Calculated properties

wurtzite AlN with 16.7% La on the cation sublattice, the La atoms filling neighboring basal planes in turn, variable-cell relaxation to zero stress, Al₄₀La₈N₄₈ supercell
functional: PBEsol
remark: not checked against measurements
unit-cell parameter a: 3.228 Å
unit-cell edge c: 5.280 Å

Ge1 Ni1 Sc1 (space group Pnma), c > a > b
functional: r²SCAN
a-axis lattice constant: 6.466 Å
lattice constant b: 4.064 Å
unit-cell edge length c: 7.032 Å
measured: a = 6.454, b = 4.071, c = 7.068 Å (powder X-ray diffraction, on the paper's own axes)

layered hexagonal (held flat) AlN with Mg on 8.33% of the cation sites and Zr on 8.33% of the cation sites, stress-free, one quasi-random Al40Mg4Zr4N48 cell
functional: PBEsol
remark: not checked against measurements
unit-cell parameter a: 3.360 Å
unit-cell edge c: 4.234 Å

Er-doped rocksalt AlN with 16.7% of the cation sites substituted, 0 GPa, Al₄₀Er₈N₄₈ quasirandom supercell, single configuration
functional: PBEsol
remark: not checked against measurements
unit-cell parameter a: 4.221 Å

Pca2_1 Hf₀.₅Zr₀.₅O₂:(Ga,Sc) with 3.12% Ga and 3.12% Sc on the cation sublattice and 1.56% charge-compensating V_O on the O sublattice, 0 GPa, Hf₁₅Zr₁₅GaScO₆₃ quasirandom supercell, single configuration
functional: PBEsol
remark: not checked against measurements
unit-cell parameter a: 5.231 Å
b: 5.028 Å
unit-cell edge c: 5.059 Å

B3-type AlN with cation-site occupancies of 33.3% Mg and 16.7% Ta, 0 GPa, Al₂₄Mg₁₆Ta₈N₄₈ quasirandom supercell, single configuration
functional: PBEsol
remark: not checked against measurements
unit-cell parameter a: 4.561 Å

HfO₂:Er (Pca2₁, 18.8% cation-site substitution, 4.69% of O sites vacant for charge balance), 0 GPa, Hf₂₆Er₆O₆₁ quasirandom supercell, single configuration
functional: PBEsol
remark: not checked against measurements; the polar phase is strongly distorted
unit-cell parameter a: 5.196 Å
b: 5.088 Å
unit-cell edge c: 5.112 Å

Al-doped rutile TiO₂ with 2 Al replacing Ti and 1 O vacancy per 16 formula units, lowest arrangement found, (001) film clamped to the lattice of RuO2, space group Fmm2, the ideal rutile cell's axes a ≤ b
functional: r²SCAN+rVV10
remark: not checked against measurements; the rutile cell can't hold a distortion that may lower it
cell parameter a: 4.466 Å
lattice constant b: 4.466 Å
cell parameter along the c axis: 2.987 Å
volume per formula unit: 29.78 Å³
largest absolute difference between a cell angle and 90°: 1.1 degrees

Cs2Cu5Se4 (space group Cmcm), axes a < c < b
functional: r²SCAN
a-axis lattice constant: 3.983 Å
lattice constant b: 19.589 Å
unit-cell edge length c: 13.202 Å

AlN constrained to the flat-layered hexagonal structure and containing 6.25% Zn on a cation basis plus compensating V_N on 2.08% of the N sublattice, 0 GPa, Al₄₅Zn₃N₄₇ quasirandom supercell, single configuration
functional: r²SCAN
remark: not checked against measurements
unit-cell parameter a: 3.310 Å
unit-cell edge c: 4.160 Å

HfO₂:La (Pca2₁, 18.8% cation-site substitution, 4.69% of O sites vacant for charge balance), 0 GPa, Hf₂₆La₆O₆₁ quasirandom supercell, single configuration
functional: r²SCAN
remark: not checked against measurements; the polar phase is strongly distorted
unit-cell parameter a: 5.287 Å
b: 5.182 Å
unit-cell edge c: 5.181 Å

perovskite-phase SrTiO₃ with Ba occupying 1 of the Sr sites in 4 formula units, (001) film clamped to the lattice of SrVO3, space group Cmm2, pseudocubic axes a ≤ b
functional: LDA
remark: not checked against measurements; for one orientation of the dopants
cell parameter a: 3.776 Å
lattice constant b: 3.776 Å
cell parameter along the c axis: 3.997 Å
volume per formula unit: 56.99 Å³
average bond angle at the anions bridging octahedra: 170.1 degrees

h-BN-like GaN with 33.3% In substitution on the cation sublattice, layers constrained to be planar, 0 GPa, Ga₃₂In₁₆N₄₈ quasirandom supercell, single configuration
functional: PBEsol
remark: not checked against measurements
unit-cell parameter a: 3.441 Å
unit-cell edge c: 4.847 Å

perovskite-type SrHfO₃ with 2 Sc on the Hf sublattice and 1 vacancy on the O sublattice per 8 formula units, Pm-symmetry configuration, lowest in energy of those found, stress σ = 0, pseudocubic directions with c ≥ b ≥ a
functional: PBEsol
remark: not checked against measurements
cell parameter a: 4.060 Å
lattice constant b: 4.065 Å
cell parameter along the c axis: 4.072 Å
volume per formula unit: 67.19 Å³
average bond angle at the anions bridging octahedra: 156.8 degrees
largest absolute difference between a cell angle and 90°: 0.3 degrees

Mg-substituted wurtzite AlN, 18.8% on cation sites, with 6.25% of N sites vacant to compensate, 0 GPa, Al₃₉Mg₉N₄₅ quasirandom supercell, single configuration
functional: r²SCAN+rVV10
remark: not checked against measurements
unit-cell parameter a: 3.176 Å
unit-cell edge c: 4.997 Å

wz-AlN with Zr and compensating vacancies on 12.5% and 4.17% of the cation lattice sites, respectively, 0 GPa, Al₄₀Zr₆N₄₈ quasirandom supercell, single configuration
functional: r²SCAN
remark: not checked against measurements
unit-cell parameter a: 3.187 Å
unit-cell edge c: 4.978 Å

B3-type AlN with cation-site occupancies of 16.7% Ca and 16.7% Si, 0 GPa, Al₃₂Ca₈Si₈N₄₈ quasirandom supercell, single configuration
functional: LDA
remark: not checked against measurements
unit-cell parameter a: 4.437 Å

Ca/Zr co-substituted GaN in the layered hexagonal phase, kept flat, with cation-site fractions of 4.17% and 4.17%, respectively, 0 GPa, Ga₄₄Ca₂Zr₂N₄₈ quasirandom supercell, single configuration
functional: r²SCAN
remark: not checked against measurements
unit-cell parameter a: 3.352 Å
unit-cell edge c: 4.732 Å

wurtzite AlN doped with 41.7% Sc on the cation sites, (0001) film, in-plane biaxial strain +2%, a single quasi-random Al₂₈Sc₂₀N₄₈ configuration
functional: PBEsol
remark: not checked against measurements
unit-cell parameter a: 3.385 Å
unit-cell edge c: 4.705 Å

anatase TiO2 with 2 Sc for Ti and 1 Mo for Ti in 16 formula units, lowest arrangement found, stress-free, space group P-4m2, the ideal anatase cell's axes a ≤ b
functional: LDA
remark: not checked against measurements
cell parameter a: 3.764 Å
lattice constant b: 3.764 Å
cell parameter along the c axis: 9.599 Å
volume per formula unit: 33.99 Å³

perovskite-phase SrTiO₃ with Ba occupying 1 of the Sr sites in 4 formula units, (001) film clamped to the lattice of SrRuO3, space group Pm, pseudocubic axes a ≤ b
functional: r²SCAN+rVV10
remark: not checked against measurements; for one orientation of the dopants
cell parameter a: 3.910 Å
lattice constant b: 3.910 Å
cell parameter along the c axis: 3.942 Å
volume per formula unit: 60.25 Å³
average bond angle at the anions bridging octahedra: 176.0 degrees

wz-GaN with Ti and compensating vacancies on 18.8% and 6.25% of the cation lattice sites, respectively, 0 GPa, Ga₃₆Ti₉N₄₈ quasirandom supercell, single configuration
functional: LDA
remark: not checked against measurements
unit-cell parameter a: 3.185 Å
unit-cell edge c: 5.108 Å

NaCl-type AlN with 12.5% Mg and 12.5% Ti substitution on the cation sublattice, 0 GPa, Al₃₆Mg₆Ti₆N₄₈ quasirandom supercell, single configuration
functional: PBEsol
remark: not checked against measurements
unit-cell parameter a: 4.104 Å

Hg1 Pt1 (space group P4/mmm)
functional: PBEsol
a-axis lattice constant: 2.975 Å
unit-cell edge length c: 3.876 Å
measured: a = 2.971, c = 3.825 Å (diffraction)